DFT results

According to HSE06@PBE, the (0001) facet of β-Si3N4 (7.3 Å thin film) has an E_vac − E_VBM of 6.68 eV. At the MACE-MPA-0 (machine-learned potential) level, Nb6AlIn (Pm-3) shows a bulk modulus B of 122 GPa. At the PBE+D3(BJ) level, WSeTe (No. 160) shows a volume per atom of 22.1 Å³/atom. At the PBE+D3(BJ) level, a two-dimensional (2D) nanosheet of SnO (No. 31) (2 monolayers) shows a mean nearest-neighbour distance of 2.156 Å and an average spacing between neighboring layers of 5.778 Å. At the DFT-LDA level, a two-dimensional (2D) nanosheet of ordered PtS0.5SeTe0.5 (No. 156) (2 monolayers) (remark: doubtful) shows a WF of 4.74 eV. According to GGA-PBEsol, the (100) facet of PtZrGe2 (No. 31) (8.2 Å thin film) (remark: doubtful: it includes the strain energy of another functional's geometry) has a γ_surf of 1.40 J/m^2. At the GGA-PBEsol level, the (100) facet of NiCoFe2 (No. 119) (3.5 Å thin film) shows an electronic DOS in a window of about ±0.2 eV centered on the Fermi energy of 1.105 states/eV per atom, a spin polarization near the Fermi level of -69.37 % and a max. atomic spin moment m_s of 2.840 Bohr magnetons. At the r²SCAN level, CoAg (P-6m2) shows a calculated bandgap energy of 0.00 eV. According to HSE, oxygen-site fluorine (next to 2 Li and 1 Ta) in TaLiO3 (No. 63) (x_F = 8.33%) has a calculated largest energy gap near the Fermi level of 5.033 eV and a calculated gap between the highest occupied and lowest unoccupied levels of 0.000 eV. Measurements on undoped TaLiO3 (R3c) find a band gap of 4.8 eV. At the GGA-PBE level, arsenic-site selenium in ordered AlP0.75As0.25 (No. 160) (1 out of 4) shows a unit cell dimension a of 3.929 Å, a cell parameter along the c axis of 38.45 Å, a ⟨d_NN⟩ (dopant site, 4-fold coordination) of 2.546 Å and a per-atom volume change ΔV/V_0 of -0.381 %. At the r²SCAN level, a neutral nitrogen monovacancy in AlY3N4 (No. 215) (32-atom supercell) (remark: doubtful) shows a net spin magnetisation per cell of 0.334 Bohr magnetons and a max. atomic spin moment m_s of 0.016 Bohr magnetons. At the MS2 level, InAlO3 (R32) shows a calculated bandgap energy of 2.80 eV. According to PBE0@PBE, the (110) surface of zinc-blende GaSb (F-43m) (8.6 Å film) has a calculated minimum direct energy gap of 2.331 eV. In experiments on bulk GaSb (zincblende, F-43m), the band gap is 0.81 eV (4 K). At the GGA-PBE level, the (11-20) facet of ordered In0.5Ga0.5As (No. 156) (8.4 Å thin film) shows an E_vac − E_VBM of 5.11 eV. According to r²SCAN, a neutral silicon monovacancy (site 10 of 11) in Ge3Si11 (No. 8) (Ge-rich limit, 56-atom supercell) has a formation energy of 3.94 eV. At the r²SCAN level, a neutral interstitial oxygen atom in Re2C (No. 194) (24-atom supercell) shows an electronic DOS in a window of about ±0.4 eV centered on the Fermi energy of 0.342 states/eV per atom.